DFT results

- YbCu3Fe4O12 (Im-3): r2SCAN+U mean atomic volume 10.0 Å^3/atom [lab value: volume = 9.75 Å³/atom (300 K, diffraction)]